First-principles data

compound  symmetry  method  calculated band gap [eV]  expt.
ZrAs  R3m  r2SCAN meta-GGA  0.00  ZrAs (P63/mmc): band gap 0 eV (metallic, no gap)
C15H15N5O3Zn  P-1  r2SCAN+rVV10  2.67  -
Rh<sub>3</sub>La<sub>2</sub>  No. 64  r2SCAN meta-GGA  0.00  -
C<sub>12</sub>H<sub>20</sub>CoN<sub>6</sub>O<sub>8</sub>S<sub>2</sub>  No. 12  HSE06 hybrid DFT  2.64  -
Cu<sub>2</sub>CaSi  No. 194  HSE06 hybrid DFT  0.00  -
rock-salt BaPo  -  HSE06 hybrid DFT  2.06  -
ReNa<sub>4</sub>N<sub>3</sub>  No. 9  HSE06 hybrid DFT  3.71  -
YRaF<sub>5</sub>  No. 15  r2SCAN meta-GGA  7.82  -